LDA gives RhNi3Si2 in Pmc2_1 (remark: doubtful: it includes the strain energy of another functional's geometry) a formation energy of -0.70 eV atom⁻¹.

GGA-PBEsol gives the Rb2AuCl (10-10) surface in R-3m (d_slab = 8.1 Å) an IP of 3.11 eV.

HSE06 predicts that double perovskite Ca2CoTeO6 has a maximum local spin moment of 2.708 Bohr magnetons. Experiment gives it an ordered moment of 2.37 μB (for Co, 2.2 K, neutron powder diffraction).

r²SCAN predicts that a neutral Al monovacancy (next to 8 Al and 4 V) in VMn2Al5 in I4/mmm (32-atom host supercell) (remark: doubtful) has a N(E) within ~0.4 eV of E_F of 0.413 states/eV per atom, a spin polarisation of the electronic states near the Fermi level of -22.44 %, a net spin magnetisation per cell of 19.9 Bohr magnetons and a maximum local spin moment of 2.992 Bohr magnetons.

r²SCAN+SOC predicts that WRu12 in Im-3 (remark: doubtful: it includes the strain energy of another functional's geometry) has a formation energy of 0.26 eV atom⁻¹.

OFR2 predicts that NbAu in P4/mmm has a N(E) within ~0.2 eV of E_F of 0.826 states/eV per atom and an average band velocity magnitude at E_F of 5.527 10⁵ m/s.

HSE06 gives the IrNi5Zn4 (101) surface in P4/mmm (d_slab = 7.8 Å) a N(E) within ~0.2 eV of E_F of 0.360 states/eV per atom.

TM predicts that the SrCuBi (11-20) surface in P-6m2 (d_slab = 18.2 Å) (remark: doubtful: it includes the strain energy of another functional's geometry) has a surface energy per unit area of 0.84 J/m².

HISS gives the Co2PtNiCu4 (11-20) surface in P3m1 (d_slab = 3.8 Å) a N(E) within ~0.2 eV of E_F of 0.189 states/eV per atom, a spin polarisation of the electronic states near the Fermi level of -7.65 % and a maximum local spin moment of 2.019 Bohr magnetons.

GGA-PBEsol predicts that the La2RuPd (110) surface in Fm-3m (d_slab = 12.6 Å) has a N(E) within ~0.2 eV of E_F of 0.767 states/eV per atom.

MACE-MPA-0 (machine-learned potential) gives YScIr in Pnma (remark: doubtful: it relaxed to a cell whose proportions differ from the given one's by over 8%) a formation energy of -0.79 eV atom⁻¹.

LDA predicts that Te at the Si position in hexagonal chromium disilicide (substituted fraction x = 1/18) has a net spin magnetisation per cell of 1.937 Bohr magnetons and a maximum local spin moment of 0.435 Bohr magnetons.

GGA-PBEsol gives the YPtAu2 (100) surface in I4/mmm (d_slab = 8.1 Å) a surface energy per unit area of 1.57 J/m².

GGA-PBEsol gives a neutral Hf-on-Ni antisite in HfPtNi4 in F-43m (24-atom host supercell) a N(E) within ~0.4 eV of E_F of 0.916 states/eV per atom.

HSE12s gives the K2VCl3F (010) surface in Immm (d_slab = 7.3 Å) (remark: not the ground state) a net spin moment of 0.43 μB/atom.

r²SCAN+SOC gives Ca at the Nb position in L12 NbRh3 (12.5% Ca substitution) a N(E) within ~0.4 eV of E_F of 0.652 states/eV per atom.

HSE06 predicts that RhRu6 in C2/m has a computed band gap of 0.00 eV.

HSE06 predicts that LaFeSi2 in Cmcm has a N(E) within ~0.2 eV of E_F of 0.348 states/eV per atom.

LDA (VWN) gives L12 VIr3 a N(E) within ~0.4 eV of E_F of 0.671 states/eV per atom.

r²SCAN predicts that O at the F position (site 1 of 3) in ZnVF5 in C2/c (10% O substitution) (remark: doubtful) has a computed maximum bandgap in the neighbourhood of the Fermi energy of 2.717 eV.

SOGGA predicts that Zn at the Ag position in Au6AgSn5 in Pm (substituted fraction x = 1/4) (remark: doubtful: it includes the strain energy of another functional's geometry) has a substitution energy E_sub of -0.48 eV.

GGA-PBEsol predicts that Sn3GeSi12 in Cm (remark: doubtful: it relaxed to a cell whose proportions differ from the given one's by over 8%) has a N(E) within ~0.4 eV of E_F of 0.150 states/eV per atom.

SCAN+rVV10 predicts that Al4InP2Sb3 in Imm2 has an electron effective mass of 0.39 m_e.

HSE06 predicts that MgCo6Zn6 in Immm has a N(E) within ~0.4 eV of E_F of 0.233 states/eV per atom, a spin polarisation of the electronic states near the Fermi level of 22.68 % and a maximum local spin moment of 1.892 Bohr magnetons.